- indium monoiodide (InI), sheet: PBE ionisation energy 4.89 eV
- magnesium molybdate (MgMoO4) in Cmcm: LAK (remark: doubtful: it includes the strain energy of another functional's geometry) enthalpy of formation -2.62 eV/atom [experimental value: MgMoO4 (C2/m): formation enthalpy -1400 kJ/mol (298 K, Kubaschewski's thermochemical tables)]
- ZnCd5S2Se4 in P3m1: PBE (remark: doubtful: it includes the strain energy of another functional's geometry) enthalpy of formation -0.62 eV/atom
- CoCuCs3O4 in Cmcm: PBE+U max. atomic spin moment ms 1.820 μB
- Ni2CoMn in Pmmm, (001) in-plane biaxial strain of -0.8%: LDA (remark: not the ground state; doubtful) V/N 10.0 Å3/atom
- NiPdPtFe in P2/m: PET-OMat-S (machine-learned potential) bulk modulus K 235 GPa
- ReWS4 in P-6m2, P = 1 GPa: rSCAN spin polarisation in the vicinity of the Fermi level 75.59 %, max. atomic spin moment ms 0.725 μB
- NbTaK2O6 in P4mm, (001) in-plane biaxial strain of +1.6%: HSE06@PBE calculated energy gap 3.37 eV [experimental value: unstrained KTa0.5Nb0.5O3 (alloy): band gap 3.6 eV]
- BiSbSe2Te, sheet, -2% biaxial strain in its plane: PBEsol (remark: without LO-TO splitting) highest phonon wavenumber at q = 0 (without LO–TO splitting) 199 cm-1
- Hf3NbC4 in Pm-3m: PBE bulk modulus K 252 GPa
- Sn3Ge4Se4Te3 in R3m: PBEsol (remark: doubtful: the gap is so narrow that the bands may be inverted) effective mass of electrons 0.10 m₀
- PbSn4Ge5 in R3m: MACE-MPA-0 (machine-learned potential) VRH shear modulus G 14.77 GPa, Young's modulus (Voigt–Reuss–Hill average) 39.67 GPa, second-order elastic constant C11 63.36 GPa, second-order elastic constant C12 30.84 GPa, second-order elastic constant C13 28.60 GPa, second-order elastic constant C33 78.07 GPa
- VMoW2S8 in Pmm2, -1% strain applied along the [001] axis: PBE+D3(BJ) maximum first-shell Mo–neighbour separation r_max 2.388 Å, average lateral strain 0.173 %
- cobalt dibromide (CoBr2), sheet, uniaxially strained by +1.6% along a shortest lattice vector: optB88-vdW density of electronic states g(E) within roughly 0.2 eV on either side of the Fermi level 0.797 states/eV per atom, spin polarisation in the vicinity of the Fermi level -53.75 %, max. atomic spin moment ms 2.383 μB
- GaInSc2S6 in Cm, (001) in-plane biaxial strain of -1%: PET-OMat-S (machine-learned potential) energy relative to the unstrained structure 1.141 meV per atom, average in-plane stress (tensile positive) -0.832 GPa
- ZrTiN2 in P4/mmm: PBEsol density of electronic states g(E) within roughly 0.2 eV on either side of the Fermi level 0.405 states/eV per atom, Fermi-surface average of vF 7.491 10⁵ m/s, VRH shear modulus G 171.1 GPa, Young's modulus (Voigt–Reuss–Hill average) 425.7 GPa, second-order elastic constant C11 497.5 GPa, second-order elastic constant C12 205.8 GPa